Task: estimate the SevenNet-0 (machine-learned potential) result for ordered NiGe0.5Si0.5 in P21/m, #11 (ε_biax = -1% in the (001) plane).
Answer: volume 13 Å³ per atom

Task: estimate the DFT-PBE result for MnTe in P63/mmc, #194.
Answer: mean Fermi velocity 3.398 10⁵ m/s and largest spin moment on one atom 3.764 μB
Measurements on MnTe (P63/mmc) find an ordered moment of 4.62 μB (for Mn, at 2 K, by neutron diffraction, on a single crystal).

Task: estimate the DFT-PBEsol result for 2H-CuScO2 in P63/mmc (remark: without LO-TO splitting).
Answer: highest zone-center phonon 734 cm⁻¹

Q: What does r²SCAN+rVV10 give for TiMo2WTe8 in Pmm2, #25 (ε_biax = +3% in the (010) plane)?
A: The density of states within about 0.4 eV of the Fermi level is 0.333 states/eV per atom.

Task: estimate the DFT-r2SCAN result for Cs2HfI6 in Fm-3m, #225.
Answer: density 4.878 g/cm³, mean distance to the nearest neighbour 3.142 Å, lattice constant a 11.80 Å and mean distance from the Hf site to its 6 nearest neighbours 2.848 Å
When it is measured, a = 11.609 Å (K2PtCl6 type).

Q: What does MACE-MPA-0 (machine-learned potential) give for CaTiO3 in Pm-3m (on the lattice of PbTiO3)?
A: The bulk modulus is 136 GPa.
In experiments on unstrained CaTiO3 (Pnma), the bulk modulus is 176 GPa.

Task: estimate the DFT-r2SCAN result for ordered Sn0.5Ge0.5O2 in P2/c, #13.
Answer: lattice constant a 4.554 Å, lattice constant b 5.515 Å, lattice constant c 4.991 Å, density 6.771 g/cm³, mean distance to the nearest neighbour 1.904 Å and β of the conventional cell 92.53 °

Q: What does DFT-PBEsol give for Ca3CTe in Pm-3m (-2.25% uniaxial strain along [001])?
A: The density is 3.594 g/cm³, the mean distance to the nearest neighbour is 2.660 Å, the shortest distance from Te to its first shell of neighbours is 3.474 Å, the longest distance from Te to its first shell of neighbours is 3.519 Å and the mean transverse strain is 0.359 %.

Task: estimate the DFT-r2SCAN result for TiO2 in Fd-3m, #227.
Answer: bulk modulus 99 GPa
In the lab, TiO2 (tetragonal) shows a bulk modulus of 215 GPa (single crystal, adiabatic, ultrasonic).

Q: What does DFT-PBEsol give for LiZnPO4 in I-4 (+2% uniaxial strain along [001], other dimensions held)?
A: The mean distance to the nearest neighbour is 1.678 Å, the shortest distance from Li to its first shell of neighbours is 2.010 Å and the longest distance from Li to its first shell of neighbours is 2.010 Å.

Q: What does GLLB-SC give for trigonal GeSb4Te7 (under uniaxial strain of -0.5% in the [0001] direction)?
A: The calculated band gap is 0.3 eV.
In the lab, GeSb4Te7 (amorphous) shows an optical gap of 0.5 eV (film, optical transmission).

Q: What does DFT-PBEsol give for Bi2RuFeO6 in R3, #146?
A: The density of states within about 0.2 eV of the Fermi level is 0.703 states/eV per atom, the spin polarisation near the Fermi level is 30.68 % and the largest spin moment on one atom is 3.662 μB.